Computed values

Within r2SCAN, ordered Zr0.5Ti0.5O2(001) (space group P21) (slab thickness = 10.3 Å) is found to have a calculated smallest direct gap of 3.070 eV. As measured, bulk Zr0.5Ti0.5O2 (alloy, Pbcn) has a band gap of 3.65 eV (diffuse reflectance at room temperature).
Sn-site Ga in SnCaF6 (space group R-3) (substitution level 1/4) was studied in PBE, where its net spin moment of the cell equals 1 μB and its largest spin moment on one atom equals 0.141 μB.
HfZrTa2Te8 (space group P2/m) was studied in r2SCAN+D3(BJ), where its lattice constant a equals 6.628 Å, its lattice constant b equals 3.825 Å and its lattice constant c equals 13.58 Å.
Vanadium-site Mo in TaVC2 (space group R-3m) (25% Mo doping) was studied in PBE, where its density of states within about 0.4 eV of the Fermi level equals 0.426 states/eV per atom.
Sn2PdAu(11-20) (space group P-3m1) (slab thickness = 4.2 Å) was studied in PET-OMat-S (machine-learned potential), where its surface energy equals 0.6 J/m2.
A neutral missing Zn atom in ZnCdSSe (space group Pmc21) (vs. pure elements, 32 atoms/cell) was studied in LDA (remark: doubtful: it includes the strain energy of another functional's geometry), where its formation energy equals 3.7 eV.
defect chalcopyrite cadmium selenogallate was studied in PBEsol, where its static dielectric constant equals 11. As measured, it has a static permittivity of 8.2 (along c).
Within TPSS, cadmium aluminum selenide (space group C2) is found to have a calculated band gap of 2.3 eV. As measured, CdAl2Se4 (I-4) has a band gap of 3.08 eV (13 K, optical energy gap).
Within r2SCAN, Si-site Ga in alpha-cristobalite silicon(IV) oxide (space group P41212) (substitution level 1/8) is found to have a net spin moment of the cell of 1 μB and a largest spin moment on one atom of 0.135 μB.
Al2GaInO6 (space group Cm) was studied in LDA, where its formation energy equals -2.6 eV/atom.
Within revPBE, AlGa2N3(010) (space group Imm2) (slab thickness = 4.8 Å) is found to have a calculated band gap of 1.3 eV. Measurements on AlGa2N3 (alloy, P63mc) find a band gap of 4.09 eV (film, photoluminescence peak).
Within r2SCAN, trigonal strontium digermanide(11-20) (slab thickness = 8.2 Å) is found to have a mean distance to the nearest neighbour of 2.770 Å, a distance between the film's outermost nuclei of 6.592 Å and a shortest distance between two atoms of 2.487 Å.
Within PBE+D3(BJ), BiSb3S3Te3 (space group Cm) is found to have a volume of 27 Å³/atom.
Within PBEsol, Co2Sb (space group P4/nmm) is found to have a net magnetic moment of 0.5 μB/atom.
Within PBE+D3(BJ), the neutral Li interstitial in beta-gallium monosulfide (space group P63/mmc) (gallium-rich, 32 atoms/cell) is found to have a formation energy of -0.5 eV.
Within SCAN, CuAl2 (space group P-3m1) (+2% in-plane biaxial strain, (0001)-oriented (pseudocubic {111})) (remark: doubtful) is found to have a density of states within about 0.4 eV of the Fermi level of 0.287 states/eV per atom.
Within PET-OMAD-S (machine-learned potential), a neutral N vacancy in Hf3CN2 (space group P-3m1) (24-atom cell, from the pure elements) is found to have a formation energy of 3.8 eV.
Within PBE, N substituting for O (site 1 of 3) in Mg2Zn3O5 (space group C2/m) (1 in 15) is found to have a net spin moment of the cell of 1 μB and a largest spin moment on one atom of 0.256 μB.
Within rev-vdW-DF2, r-boron nitride (space group R3m) is found to have a mean electron effective mass of 0.51 m_e.
cubic spinel cadmium indium oxide was studied in PW91, where its volume equals 14 Å³/atom. Experiment gives CdIn2O4 (Fd-3m) a volume of 13.75 Å³/atom (diffraction).
Within PET-OMAD-S (machine-learned potential), LiB2C4 (space group Amm2) (remark: without LO-TO splitting) is found to have a highest zone-center phonon frequency of 1251 cm-1.
A neutral missing W atom (site 1 of 2) in Mo2W2TaN5 (space group P3m1) (cell size N_atoms = 40) was studied in r2SCAN+SOC, where its density of states within about 0.4 eV of the Fermi level equals 0.380 states/eV per atom.
The (110) surface of MoC (space group F-43m) (8.2 Å film) was studied in PET-MAD-S 1.6 (machine-learned potential), where its surface energy equals 1.8 J/m2.
Within MS2, AlScLa2O6 (space group Cm) is found to have a mean electron effective mass of 0.64 m_e.